Computed values

Task: estimate the DFT (PBEsol) result for Pb4SeS3 (Pm-3m).
Answer: density 7.889 g/cm^3, mean nearest-neighbor separation 2.978 Å, cell length a 5.956 Å, average bond length from S to its 6 closest atoms 2.978 Å and average bond length from Se to its 6 closest atoms 2.978 Å

Task: estimate the DFT (PBEsol) result for the magnesium germanium nitride(11-20) surface (P3m1) (film 6.4 angstroms in thickness).
Answer: ionisation energy 5.10 eV

Task: estimate the HSE06 hybrid DFT result for Sc3AlGa4S12 (R3).
Answer: calculated energy gap 2.15 eV

Q: What does DFT-LDA give for the (11-20) surface of SrAgAs (P63/mmc) (8.9 Å film)?
A: The ionisation energy is 3.90 eV.

Q: What does r2SCAN meta-GGA give for chalcopyrite copper aluminum diselenide (I-42d)?
A: The V/N is 21.6 Å³ per atom.
In the lab, it shows a volume of 21.54 Å³/atom (diffraction).

Q: What does PBE+D3(BJ) give for a 2D sheet of stibnite (antimony trisulfide) (1 monolayer)?
A: The ionisation energy is 5.39 eV.

Q: What does LDA (VWN) give for the ε-Cu3Sn(100) surface (Pmmn) (film 8.5 angstroms in thickness) (remark: doubtful: it includes the strain energy of another functional's geometry)?
A: The surface energy γ is 1.26 J m⁻².

Task: estimate the DFT (PBEsol) result for the cadmium germanium phosphide chalcopyrite(110) surface (film 6.1 angstroms in thickness).
Answer: mean nearest-neighbor separation 2.346 Å, film thickness t from the outermost nuclear positions 4.827 Å and smallest interatomic separation 2.227 Å

Task: estimate the DFT (PBEsol) result for the AgCuSnSe3(010) surface (Cm) (film 8.3 angstroms in thickness).
Answer: ionisation energy 5.16 eV

Task: estimate the PBE0 result for neutral Li in an interstitial position (Li_{i}) in HfVO4 (P21) (24-atom simulation cell).
Answer: calculated HOMO-LUMO energy gap ΔE_HL 1.950 eV, total spin magnetic moment of the cell 5 Bohr magnetons and largest single-site spin moment (m_max) 1.403 Bohr magnetons

Q: What does DFT (PBE) give for the GaAlP2(100) surface (P-4m2) (film 9.7 angstroms in thickness)?
A: The CBM depth below vacuum is 4.50 eV.

Task: estimate the DFT (PBE) result for a 2D sheet of gallium telluride.
Answer: cell length a 4.127 Å and geometric thickness (center to center of the outermost atoms) 5.026 Å

Q: What does DFT (PBE) give for Ga replacing Pb (Ga_{Pb}) in lead titanate (Pm) (sublattice concentration 1/6) (remark: doubtful)?
A: The total spin magnetic moment of the cell is 1 Bohr magnetons and the largest single-site spin moment (m_max) is 0.368 Bohr magnetons.

Task: estimate the PET-MAD-S 1.6 (machine-learned potential) result for Ru2Ir2CuAl3 (I-4m2).
Answer: VRH shear modulus G 108.8 GPa, E_Hill 279.5 GPa, elastic constant C11 375.4 GPa, elastic constant C12 113.6 GPa, elastic constant C13 161.7 GPa and elastic constant C33 319.2 GPa

Task: estimate the DFT (PBE) result for the Ta2Nb2Mo2C3(001) surface (C2/m) (film 20.9 angstroms in thickness).
Answer: mean density of states in a window of roughly ±0.2 eV centred on E_F 0.474 states/eV per atom

Task: estimate the DFT (PBE) result for Ga replacing Pd (Ga_{Pd}) in AuPdSn2 (P-3m1) (sublattice concentration 1/9).
Answer: cell length a 4.264 Å, c-axis lattice parameter 5.669 Å, mean dopant–neighbour distance over the 8 closest atoms 2.849 Å and ΔV_atom/V_atom 1.099 %